Calculated properties

L12 trinickel aluminide
functional: PBE0
lattice parameter a: 3.541 Å
observed: a = 3.57 Å (property table)

CsCl-type LaAg
functional: rev-vdW-DF2
lattice parameter a: 3.788 Å
observed: a = 3.792 Å (1.8 K, neutron diffraction)

ZnB12O14(OH)10 (P21/c, monoclinic)
functional: PBE+D3
lattice parameter a: 11.553 Å
unit-cell parameter b: 8.599 Å
c-axis length: 8.708 Å
unit-cell angle β: 102.26 °

TiCl4 (P21/c)
functional: revTPSS
remark: it relaxed far from the starting structure
lattice parameter a: 11.778 Å
unit-cell parameter b: 7.717 Å
c-axis length: 11.782 Å
unit-cell angle β: 102.45 °